DFT results

When hexagonal Hf2PdAl3 intermetallic (space group P63/mmc) is calculated with r²SCAN, the volume is 16.9 Å³/atom.
When tetragonal zinc zirconium nitride ZnZrN2 (space group I41/amd) is calculated with r²SCAN, the volume is 11.6 Å³/atom.
When tetragonal silver zinc indium selenide AgZnInSe3 (space group I-42d) is calculated with r2SCAN+rVV10, the volume is 25.7 Å³/atom.
We ran r²SCAN on orthorhombic Gd3Zn11 intermetallic (space group Immm) and found that its volume is 17.7 Å³/atom. In the lab, Gd3Zn11 (Immm) shows a volume of 18.25 Å³/atom (diffraction).
We ran r2SCAN+rVV10 on tetragonal neodymium gallium silicide NdGaSi (space group I41md) and found that its volume is 20.9 Å³/atom.
When triclinic Ag8Hg16In7IrSe32 (space group P1) is calculated with r2SCAN+rVV10, the volume is 27.8 Å³/atom.
We ran GGA-PBEsol on hexagonal BaAg5 intermetallic (space group P6/mmm) and found that its volume is 21.7 Å³/atom. As measured, it has a volume of 21.94 Å³/atom (diffraction).
When orthorhombic titanium vanadium molybdenum boride TiV2Mo3B4 (space group Amm2) is calculated with r²SCAN, the volume is 10.8 Å³/atom.
When CsCl-type RuAl is calculated with r²SCAN, the volume is 13.2 Å³/atom. Experiment gives it a volume of 13.39 Å³/atom (diffraction).
When BaPdSn3 (space group I4mm) is calculated with r²SCAN, the volume is 27.4 Å³/atom.
When monoclinic Zn(NO3)2·2H2O (space group P21/c) is calculated with r2SCAN+D4, the volume is 9.4 Å³/atom. When it is measured, the volume is 9.81 Å³/atom (diffraction).
When triclinic Cu16Zn7NiSn8Se24S8 (space group P1) is calculated with r²SCAN, the volume is 22.1 Å³/atom.